trigonal As2 C2 Ta3 W1 (P3m1); r2SCAN; net magnetic moment μ 0.00 μB/atom
orthorhombic Cs2 P3 (Fmmm); r2SCAN+rVV10; density 3.40 g cm⁻³; formation energy ΔEcp relative to the most competing phases -59 meV/atom; E_coh 3.06 eV/atom
Co2Rh4ZnGa (R-3m); PBE; density 10.27 g cm⁻³; formation energy ΔEcp relative to the most competing phases 100 meV/atom; E_coh 4.79 eV/atom; total density of states (TDOS) at EF 1.18 per eV per atom
orthorhombic Cs3 F10 Ni2 (Pmmm); r2SCAN+U; E_form -2.29 eV/atom
tetragonal Ca1 Cr1 F4 (I4/mcm); PBE; density 3.44 g cm⁻³; formation energy ΔEcp relative to the most competing phases 62 meV/atom; E_coh 4.86 eV/atom
monoclinic Cr1 F5 Ti1 (C2/c); r2SCAN; net magnetic moment μ 0.00 μB/atom; vs expt.: saturation moment per atom = 0.254 μB
orthorhombic O1 Zn1 (Pnma); PBE; cell volume per atom 14.1 Å3/atom; vs expt.: O1 Zn1 (P63mc): volume = 11.90 Å³/atom (298 K, diffraction)
orthorhombic Au1 K1 O2 (Immm), ion: K, by: vacancy, directions: 1; r2SCAN+rVV10 (on a learned potential's structures, which DFT didn't relax again where its forces were small, with any size correction from that potential's own relaxations); migration energy for vacancy-mediated K diffusion along the most favorable pathway 0.30 eV
tetragonal Bi1 Sc1 Zr1 (I4/mmm); r2SCAN; modulus of rigidity 35 GPa; Young's modulus 91 GPa
hexagonal C1 Cs4 O3 Pt1 (P-6m2); r2SCAN+rVV10; cell volume per atom 26.5 Å3/atom
orthorhombic F1 Fe1 O1 (Pbca); r2SCAN+U; cell volume per atom 11.4 Å3/atom
rhombohedral F6 Fe1 Ru1 (R-3); r2SCAN+rVV10; cell volume per atom 11.9 Å3/atom
hexagonal Ga4 Sr3 Zn2 (P-62m); r2SCAN; E_form -0.46 eV/atom
cubic Ir2 Li1 Sb1 (Fm-3m); r2SCAN; E_form -0.26 eV/atom
Sc2Mg5Pt5Sn3 (C2); PBE; E_form -0.74 eV/atom
orthorhombic Bi1 Br2 O2 Tl1 (Pmmn); vdW-DF3-opt2; density 7.54 g cm⁻³; formation energy ΔEcp relative to the most competing phases 8 meV/atom
orthorhombic Cu2CdGeS4; HSE06; theoretical smallest direct gap 1.68 eV; vs expt.: band gap = 2.04 eV (powder, external quantum efficiency edge)
tetragonal N2 Rb1 V1 (P4/nmm); r2SCAN+rVV10; E_form -0.91 eV/atom
B2O3 (Pbcn), no spin; r2SCAN; theoretical smallest direct gap 9.56 eV
tetragonal Hf3 La2 N6 (I4/mmm); r2SCAN; density 9.31 g cm⁻³; E_coh 6.69 eV/atom; total density of states (TDOS) at EF 0.01 per eV per atom
DyIr2AlSi (P4/nmm); PBE; E_form -1.03 eV/atom
Cs3SrTlPb3 (C2/m); r2SCAN; net magnetic moment μ 0.00 μB/atom
ferruccite (NaBF4) (Cmcm); r2SCAN, fully quasi-harmonic; direction-averaged CLTE at 300 K (full QHA with r2SCAN) 84.9 ppm/°C; vs expt.: linear thermal expansion coefficient = 84.3 10⁻⁶/K (293 to 513 K, synchrotron powder XRD)
triclinic Cr7 Fe5 Li10 O26 (P1); r2SCAN+U (remark: the magnetic order is undecided); highest magnetic moment on any atom 3.99 Bohr magnetons; magnetization 0.56 T; unsigned degree of spin polarisation at EF 100 %